First-principles data

Compound; Symmetry; Case; measured; Method; Remark; Result
hexagonal ScCo₃P₂; P6/mmm; -; -; PET-OMat-S (machine-learned potential); -; "elastic constant C44 76.07 GPa; Poisson's ratio (Hill average) 0.291; longitudinal speed of sound in a polycrystal 6.866 km/s; transverse speed of sound in a polycrystal 3.731 km/s; elastic Debye temperature 534.1 K"
tetragonal CoNiSi₄; P4/mmm; -; -; PBEsol; -; "lattice constant a 3.771 Å; lattice constant c 5.338 Å; density 5.032 g/cm³; mean distance to the nearest neighbour 2.301 Å; shortest distance from Co to its first shell of neighbours 2.297 Å; longest distance from Co to its first shell of neighbours 2.297 Å"
monoclinic RbFeV₂O₇; P2/c; -; -; PBE+U; -; largest spin moment on one atom 4.280 μB
orthorhombic Sn₂CN₄; Aea2; -; -; RPBE; doubtful: it includes the strain energy of another functional's geometry; formation energy 0.39 eV per atom
orthorhombic SnZrGe₂O₈; Pmm2; -; -; PBE+D3(BJ); -; hole mass (harmonic mean over directions) 1.711 m_e
orthorhombic PdCoSi₂; Pmc2₁; -; -; SevenNet-l3i5 (machine-learned potential); without LO-TO splitting; highest zone-center phonon frequency 379 cm⁻¹
rhombohedral ZnGeN₂; R3m; same cell size and shape as ZnSiN₂; unstrained ZnGeN2 (Pna21): highest zone-centre phonon = 785.9 cm⁻¹ (single crystal, polarized micro-Raman); PBE+D3(BJ); without LO-TO splitting; highest zone-center phonon frequency 849 cm⁻¹
tetragonal ordered SnSe₀.₂₅Te₀.₇₅; P4/mmm; same cell size and shape as Pb₄SeTe₃; -; PBEsol; -; "elastic constant C44 15.56 GPa; Poisson's ratio (Hill average) 0.209; longitudinal speed of sound in a polycrystal 3.351 km/s; transverse speed of sound in a polycrystal 2.032 km/s; elastic Debye temperature 210.1 K"
orthorhombic Cd₃F₂Br₂Cl₂; Fmmm; +2% uniaxial strain parallel to [010]; -; r2SCAN; without LO-TO splitting; highest zone-center phonon frequency 504 cm⁻¹
α-Ga₄GeO₈; -; -; volume = 10.84 Å³/atom (diffraction); PBEsol; -; volume 10.9 Å³ per atom
LaFe2Si2; I4/mmm; -; -; PBE; -; resistivity times mean free path, ρλ (along c) 9.046 10⁻¹⁶ Ω m²
orthorhombic ZnB₄Sn; Pmmm; -; -; LDA; doubtful: it includes the strain energy of another functional's geometry; formation energy 0.56 eV per atom
trigonal BaCd₂P₂; P3̄m1; -; -; PBEsol; -; volume 24.7 Å³ per atom
hexagonal ThHg₂; P6₃/mmc; (101̄0) biaxial strain, ε = -3.6%; -; MACE-MPA-0 (machine-learned potential); -; "energy relative to the unstrained cell 24.22 meV/atom; mean in-plane stress, positive in tension -4.232 GPa"
rhombohedral ZnIn₅; R32; (0001) biaxial strain, ε = +1%; -; optB88-vdW; doubtful; energy relative to the unstrained cell 0.917 meV/atom
monoclinic Ga₂O₃; -; +2% uniaxial strain parallel to [010]; unstrained Ga2O3 (C2/m): volume = 10.44 Å³/atom (273 K, diffraction); SevenNet-0+D3(BJ) (machine-learned potential); -; volume 10.8 Å³ per atom